First-principles data

- LaFe₂Ga (space group #51): r²SCAN shear modulus 40.7 GPa, Young's modulus (Y) 104 GPa, Poisson's ratio σ 0.27, density 7.06 g cm⁻³, bulk modulus (K) 74.5 GPa, elastic anisotropy (universal index) 0.74
- LaAuSb₂ (space group #139): r2SCAN+rVV10 shear modulus 36.3 GPa, Young's modulus (Y) 93.7 GPa, Poisson's ratio σ 0.29, density 9.23 g cm⁻³, bulk modulus (K) 73.9 GPa, elastic anisotropy (universal index) 0.19
- SrAl₂Si₂O₈ (space group #15): r²SCAN shear modulus 31.6 GPa, Young's modulus (Y) 85.1 GPa, Poisson's ratio σ 0.34, density 3.07 g cm⁻³, bulk modulus (K) 91.2 GPa, elastic anisotropy (universal index) 2.9 [experiment: density 3.08 g/cm³ (monocelsian), bulk modulus 84 GPa (monoclinic feldspar, single crystal, single-crystal XRD in diamond-anvil cell)]
- Pd₂CuAu₃In₃ (space group #189): r²SCAN shear modulus 16.2 GPa, Young's modulus (Y) 46.7 GPa, Poisson's ratio σ 0.44, density 12.8 g cm⁻³, bulk modulus (K) 122 GPa, elastic anisotropy (universal index) 0.67
- Ti₂Te₃ (space group #11): r2SCAN+rVV10 shear modulus 31.9 GPa, Young's modulus (Y) 78.7 GPa, Poisson's ratio σ 0.24, density 6.21 g cm⁻³, bulk modulus (K) 49.4 GPa, elastic anisotropy (universal index) 0.23
- KReO₄ (space group #88): r²SCAN shear modulus 13.7 GPa, Young's modulus (Y) 34.9 GPa, Poisson's ratio σ 0.27, density 4.73 g cm⁻³, bulk modulus (K) 25.4 GPa, elastic anisotropy (universal index) 0.30 [experiment: density 4.68 g/cm³ (tetragonal), bulk modulus 18 GPa]
- Y2SiO5 (space group Pnma): r²SCAN shear modulus 82.4 GPa, Young's modulus (Y) 211 GPa, Poisson's ratio σ 0.28, density 4.80 g cm⁻³, bulk modulus (K) 160 GPa, elastic anisotropy (universal index) 0.28 [experiment: Y2SiO5 (C2/c): Poisson's ratio 0.31 (polycrystal, impulse excitation), density 4.54 g/cm³, bulk modulus 108 GPa (polycrystal, impulse excitation); Y2SiO5 (X2, C2/c): shear modulus 47 GPa (ceramic), Young's modulus 123 GPa (ceramic)]
- PbU2S5 (space group P21/c): r²SCAN shear modulus 29.7 GPa, Young's modulus (Y) 74.9 GPa, Poisson's ratio σ 0.26, density 7.52 g cm⁻³, bulk modulus (K) 51.8 GPa, elastic anisotropy (universal index) 0.14 [experiment: PbU2S5 (orthorhombic): density 7.75 g/cm³ (calculated from X-ray cell)]